{"formula": "KRuO3", "sg": "Pm-3m", "xc": "r2SCAN", "volume [Å³ per atom]": 11.7}
{"formula": "Mg15 Ni1 O16", "sg": "P42/mmc, no. 131", "xc": "r2SCAN0", "volume [Å³ per atom]": 9.3}
{"formula": "TaAlGe", "sg": "Cmcm", "xc": "PBEsol", "volume [Å³ per atom]": 16.1}
{"formula": "Be1 Hf1 N2", "sg": "P3m1, no. 156", "xc": "PBEsol", "volume [Å³ per atom]": 10.2}
{"formula": "TaIrSn", "sg": "P42/mmc", "xc": "r2SCAN", "volume [Å³ per atom]": 20.0}
{"formula": "Hf2Te", "sg": "C2/m", "xc": "r2SCAN", "volume [Å³ per atom]": 26.6}
{"formula": "Ag8 As8 Eu1 O32 Sr7", "sg": "Cm, no. 8", "xc": "r2SCAN", "volume [Å³ per atom]": 14.9}
{"formula": "Co2 Si2 Yb1", "sg": "I4/mmm, no. 139", "xc": "r2SCAN", "volume [Å³ per atom]": 14.3}
{"formula": "As2 Cs2 Li2 Mn2 Ni3 O14", "sg": "P-1, no. 2", "xc": "r2SCAN+U+rVV10", "volume [Å³ per atom]": 13.2}
{"formula": "Hf6 N9 Sc1", "sg": "P-31m, no. 162", "xc": "r2SCAN", "volume [Å³ per atom]": 13.2}
{"formula": "N7 Ti6", "sg": "Cm, no. 8", "xc": "revTPSS", "volume [Å³ per atom]": 10.0}
{"formula": "F2 O4 Ti2 Zn1", "sg": "C2, no. 5", "xc": "r2SCAN", "volume [Å³ per atom]": 11.4}
{"formula": "Zn3TeSe2", "sg": "P3m1", "xc": "r2SCAN", "volume [Å³ per atom]": 24.7}
{"formula": "Al2 Li2 Rh2 Si1 Zn1", "sg": "P-4m2, no. 115", "xc": "r2SCAN", "volume [Å³ per atom]": 13.1}
{"formula": "ScTaC", "sg": "R-3m", "xc": "r2SCAN", "volume [Å³ per atom]": 15.3}
{"formula": "Cs2MgO2", "sg": "Ibam", "xc": "HSE06", "volume [Å³ per atom]": 23.5}
{"formula": "Cs1 Ge1 Se2", "sg": "C2/m, no. 12", "xc": "r2SCAN+rVV10", "volume [Å³ per atom]": 35.2}
{"formula": "Cd14 Sn1 Te16", "sg": "I-42m, no. 121", "xc": "r2SCAN+rVV10", "volume [Å³ per atom]": 35.2}
{"formula": "B3 Cs1 Ni3", "sg": "Cmcm, no. 63", "xc": "r2SCAN", "volume [Å³ per atom]": 19.7}
{"formula": "ZnBeTe2", "sg": "Pna21", "xc": "r2SCAN", "volume [Å³ per atom]": 25.4}
{"formula": "Si2 Ti3", "sg": "P63mc, no. 186", "xc": "LDA", "volume [Å³ per atom]": 14.6}
{"formula": "alpha-Si3N4", "sg": "P31c", "measured": "volume 10.49 Å³/atom (diffraction)", "xc": "HSE06", "volume [Å³ per atom]": 10.4}
{"formula": "Ca1 La1 Ru4 Si4", "sg": "P4/mmm, no. 123", "xc": "r2SCAN", "volume [Å³ per atom]": 17.4}
{"formula": "Bi1 K2 O6 Pa1", "sg": "P4/mmm, no. 123", "xc": "r2SCAN", "volume [Å³ per atom]": 15.6}
{"formula": "Al1 Ca1 Li1 Sb1 Se2 Sr1", "sg": "R-3m, no. 166", "xc": "r2SCAN", "volume [Å³ per atom]": 26.5}
{"formula": "Ag2 As3 Li7", "sg": "P63cm, no. 185", "xc": "r2SCAN+rVV10", "volume [Å³ per atom]": 16.4}
{"formula": "O12 Rh2 W3", "sg": "Pbcn, no. 60", "xc": "r2SCAN+U", "volume [Å³ per atom]": 16.4}
{"formula": "BaSrScGaSnO3", "sg": "P4/nmm", "xc": "r2SCAN", "volume [Å³ per atom]": 18.9}
{"formula": "Sc4Hf7N12", "sg": "C2/m", "xc": "r2SCAN", "volume [Å³ per atom]": 11.9}
{"formula": "Ca1 Gd1 O2", "sg": "R-3m, no. 166", "xc": "r2SCAN", "volume [Å³ per atom]": 14.1}
{"formula": "B3 Be1 K1 O6", "sg": "C2221, no. 20", "xc": "r2SCAN", "volume [Å³ per atom]": 11.7}
{"formula": "F1 Na2 O4 Tc1", "sg": "I41/amd, no. 141", "xc": "r2SCAN", "volume [Å³ per atom]": 16.1}